First-principles data

According to LDA, the Ni-Cu compound NiCu2 in Fm-3m, cubic (in the unit cell of NiPt2) has a frequency of the lowest Γ-point optical mode (negative values denote imaginary frequencies) of 128.6 cm^-1.
In experiments on LaScO3 (Pnma), the band gap is 6.0 eV (onset of optical conductivity). At the HSE06 level, lanthanum scandium oxide (LaScO3) in R-3c, rhombohedral shows a computed Eg of 5.81 eV.
At the r²SCAN+D3(BJ) level, ordered GaTe0.75Se0.25 in P3m1, trigonal (+3% strain along the [0001] axis, no transverse cell relaxation) shows an avg. NN distance rNN of 2.527 Å, a shortest Se–neighbor distance in the first coordination shell of 2.538 Å and a distance from selenium to the furthest atom in its first coordination sphere of 2.538 Å.
According to GGA-PBEsol, Ge2Si3 in C2/m (-2.4% biaxial strain in the (001) plane) has an average in-plane stress (tensile positive) of -4.122 GPa.
According to PBE+D3(BJ), ordered ZrS1.5Se0.5 in P3m1, trigonal has a me* of 0.65 m_e.
According to GGA-PBEsol, ordered Ba0.5Sr0.5ZrO3 in Pmm2, orthorhombic (pressure: 3 GPa) (remark: doubtful) has a mh* (harmonic average over directions) of 1.216 m_e.
When HfO2 (phase not stated) is measured, the formation enthalpy is -266 kcal/mol (298 K). According to GGA-PBEsol, anatase HfO2 in I4_1/amd, tetragonal has an E_f of -3.67 eV/atom.
At the LAK level, Ti4NbN5 in C2/m shows a density of electronic states g(E) within roughly 0.2 eV on either side of the Fermi level of 0.414 states/eV per atom.
At the r²SCAN level, Cd2SSe in P-4m2 (P-4m2 order with 33% unlike pairs) shows a mean atomic volume of 27.1 Å³ per atom.
According to PW91, ordered ScBr1.5I1.5 in P-6, hexagonal has a computed Eg of 1.34 eV.
According to TPSS, wurtzite BeS has a mh* (harmonic average over directions) of 0.596 m_e.
At the HSE06@PBE level, ordered W0.75Mo0.25Te2 in Pmm2, orthorhombic ((010) biaxial strain, ε = +3%) shows a computed Eg (direct) of 1.218 eV.
According to EAM (force field), the Ni-Fe compound NiFe in P-6m2, hexagonal (shear strain of +4.5% between the [1-100] and [0001] directions) has a total energy per atom referenced to zero strain of 2.460 meV/atom and a shear component of the stress tensor of 1.439 GPa.
According to r²SCAN+rVV10, zinc cadmium tin oxide (Zn2Cd3Sn3O8) in P4mm, tetragonal has a density of electronic states g(E) within roughly 0.4 eV on either side of the Fermi level of 0.156 states/eV per atom.
At the GGA-PBE level, SnReSe4 in P2/m (at 0.5 GPa) shows a density of electronic states g(E) within roughly 0.2 eV on either side of the Fermi level of 0.653 states/eV per atom and a largest on-site spin moment of 0.000 μ_B.
Experiment gives unstrained SiC (3C, F-43m) a smallest direct gap of 6.0 eV (298 K). At the GW (G₀W₀@PBE) level, 4H-SiC in P63mc (+3% uniaxial strain along [0001], other dimensions held) shows a computed Eg (direct) of 4.141 eV.